Simulation summary

According to PBEsol+D3(BJ), Rb3Au3Sb2 in R-3m (-2.25% uniaxial strain along [0001], other dimensions held) has a theoretical smallest direct gap of 0.786 eV.

At the DFT-PBEsol level, ordered Hf0.5Zr0.5N in #187 (+1.6% [1-100] uniaxial strain, lateral dimensions fixed) (remark: doubtful) shows a mean Fermi velocity ⟨v_F⟩ of 4.708 10⁵ m/s.

At the rev-vdW-DF2 level, ordered Ge0.5Sn0.5BrI in #160 (uniaxial strain ∥ [1-100]: +1.2%) shows a lattice parameter a of 4.289 Å, a lattice constant c of 39.76 Å, a D_calc of 4.794 g/cc, an average nearest-neighbor distance of 2.992 Å, a minimum distance from I to its nearest neighbors of 3.021 Å and a largest I–ligand distance in the first coordination shell of 3.172 Å.

At the DFT-PBE level, Y2Al3BN6 in #8 (at 4.5 GPa) shows a lattice parameter a of 12.11 Å, a b-axis length of 3.135 Å, a lattice constant c of 7.588 Å, a D_calc of 4.081 g/cc, an average nearest-neighbor distance of 1.828 Å and a minimum distance from Al to its nearest neighbors of 1.836 Å.

According to Tersoff (force field), R8 Si in R-3 has a B_0 of 91 GPa. Measurements on it find a bulk modulus of 108 GPa (Si-XII (r8), pressure derivative fixed at 5, compression).

At the SCAN level, hexagonal-diamond Ge in #194 shows a volume of 22.6 A^3/atom. Experiment gives Ge (Fd-3m) a volume of 22.64 Å³/atom (298 K, diffraction).

According to rSCAN, PbBr2 in Cmce has a theoretical E_g of 2.84 eV. In experiments on PbBr2 (Pnma), the optical gap is 3.93 eV (8 K, two-photon excitation spectroscopy).

At the PET-MAD-S 1.6 (machine-learned potential) level, GeScInTe4 in R3m (remark: doubtful: it includes the strain energy of another functional's geometry) shows a ΔH_f of -0.64 eV/atom.

According to DFT (LDA), 1T-PdS2 in P-3m1 has a mean density of states in a window of roughly ±0.2 eV centred on E_F of 0.333 states/eV per atom and a mean Fermi velocity ⟨v_F⟩ of 4.919 10⁵ m/s.

At the PET-MAD-S 1.6+D3(BJ) (machine-learned potential) level, ordered InTe0.25Se0.5S0.25 in #156 shows a B_0 of 29 GPa.

At the DFT (r2SCAN) level, ZrGeTe4 in #36 shows a theoretical E_g of 0.32 eV. When it is measured, the band gap is 0.5 eV (photoresponse onset).

According to SevenNet-0 (machine-learned potential), Ag5CuIn2 in #25 (shear strain of +5.4% between the [100] and [001] directions) has an energy relative to the unstrained structure of 1.680 meV per atom and a τ of 0.567 GPa.

According to GFN1-xTB (tight binding), V4MoN5 in #166 (remark: doubtful: it relaxed to a cell whose proportions differ from the given one's by over 8%) has a minimum optical phonon frequency ω_min at the Γ point (imaginary modes negative) of 77.87 cm^-1.

According to MACE-MPA-0 (machine-learned potential), ordered BaZr0.5Ti0.5O3 in #123 (relaxed from a Pmm2 structure) has a relative energy vs. the P4/mmm polymorph of 0.00 meV per atom.

According to Tersoff (force field), zinc-blende Si0.5Ge0.5 (uniaxial strain ∥ [111]: -1%) (remark: without LO-TO splitting) has an ω_max(Γ) of 454 cm^-1. When Si0.5Ge0.5 (diamond-type random alloy, Fd-3m) is measured, the highest zone-centre phonon is 490 cm⁻¹ (film, 300 K, Raman scattering).

At the PBE+U level, La3CrPbO8 in #63 shows a largest local spin magnetic moment μ_spin of 1.040 μ_B.

According to DFT (r2SCAN), W2MoSi6 in #12 (+1% equibiaxial strain in (010), other strain components zero) has a theoretical E_g of 0.00 eV.

At the DFT-PBE level, IrCoAl2 in #123 (uniaxial strain ∥ [001]: +3.6%) shows a mean density of states in a window of roughly ±0.2 eV centred on E_F of 0.325 states/eV per atom, a mean Fermi velocity ⟨v_F⟩ of 4.399 10⁵ m/s, a spin polarization around the Fermi energy of 45.69 % and a largest local spin magnetic moment μ_spin of 0.380 μ_B.

According to WC, HgSnCO in #160 (remark: without LO-TO splitting) has an ω_max(Γ) of 608 cm^-1.

At the HSE06@PBE level, YGe2SbTe5 in P3m1 (+2.4% uniaxial strain along [0001]) shows a theoretical smallest direct gap of 0.924 eV.

At the PBE+U level, SrMnO3 in #20 shows a largest local spin magnetic moment μ_spin of 2.990 μ_B. When SrMnO3 (C2221) is measured, the ordered moment is 2.27 μB (for Mn, at a low temperature, by neutron diffraction, on a powder).

At the DFT-PBE level, ordered In0.1Ga0.1Al0.8As in #8 shows a conduction-band effective mass of 0.09 m_0.

At the DFT (r2SCAN) level, TaAs in P63/mmc shows a polycrystalline longitudinal sound velocity of 5.115 km s⁻¹, an aggregate shear-wave velocity V_S of 2.917 km s⁻¹ and a θ_D from elastic constants of 372.8 K.

According to GLLB-SC, HCdOCl in P63mc (+2.4% uniaxial strain along [11-20]) has a theoretical E_g of 4.69 eV.

According to DFT-PBE, CsCl-type YCu has a B_0 of 69 GPa. When it is measured, the bulk modulus is 70.5 GPa (single crystal, from single-crystal elastic constants).

At the DFT-PBE level, AlB2-type MgB2 in #191 shows a D_calc of 2.649 g/cc, an average nearest-neighbor distance of 2.017 Å, a lattice parameter a of 3.076 Å, a lattice constant c of 3.514 Å and an avg. NN distance at the Mg site (12 neighbors) of 2.498 Å. Experimentally, it has a density of 2.62 g/cm³ (AlB2 type, powder, directly measured) and a = 3.08, c = 3.51 Å (AlB2 type).

According to EAM (force field), TiCu in #156 has a B_0 of 106 GPa.

At the WC level, NaBa3Ru2O9 in P63/mmc (remark: not the ground state; doubtful: it includes the strain energy of another functional's geometry) shows a ΔH_f of -2.02 eV/atom.

At the DFT (r2SCAN) level, ordered Cd0.5Zn0.5O in #156 (-1% biaxial strain parallel to (0001)) shows a lattice parameter a of 3.361 Å, a lattice constant c of 22.76 Å, a D_calc of 6.258 g/cc, an average nearest-neighbor distance of 2.039 Å, a minimum distance from O to its nearest neighbors of 1.938 Å and a largest O–ligand distance in the first coordination shell of 2.207 Å.

At the DFT-PBEsol level, PdNiSi2 in Pmn21 (+0.5% uniaxial strain along [001]) (remark: doubtful: the average over energy may be far from the value at the Fermi level itself, and can even change the other way) shows a mean density of states in a window of roughly ±0.2 eV centred on E_F of 0.294 states/eV per atom.

According to AM05, CaCu2Ge2 in #139 has a mean density of states in a window of roughly ±0.2 eV centred on E_F of 0.304 states/eV per atom.

At the DFT-PBEsol level, tetragonal HfO2 shows a single-crystal elastic constant C33 of 341.5 GPa, a single-crystal elastic constant C44 of 30.23 GPa and a Voigt-Reuss-Hill Poisson ratio ν_VRH of 0.333. In the lab, HfO2 (phase not stated) shows a Poisson's ratio of 0.25 (bulk value).